Calculated properties

Compound & Space group & System & Theory & Theoretical band gap [eV] & experiment \\
\hline
Pt4 S5 Te3 & P3m1 & - & rVV10 & 0.00 & - \\
Al1 Ga1 N3 Sc1 & I4mm & - & DD-PBE0 & 1.54 & - \\
Al1 Mo1 Pd6 & P4/mmm & - & DFT (LDA) & 0.00 & - \\
Bi1 Br3 Cd1 Cl3 Rb1 & P1 & - & PBE0+SOC & 4.14 & - \\
P1 Pb1 Ti2 Zr2 & I4mm & - & DFT-HSE06 & 0.00 & - \\
Ca1 Li2 Sb2 Zn1 & P-4m2 & - & DSH & 1.27 & - \\
Li1 S4 Zr2 & P2/m & at the lattice parameters of Zr2InS4 & DFT-HSE06 & 0.00 & - \\
kesterite-type Cu2ZnSnSe4 & - & strained +3% in shear between [110] and [001] & DFT-HSE06 & 0.86 & unstrained Cu2ZnSnSe4 (I-4): band gap = 0.98 eV (powder, diffuse reflectance) \\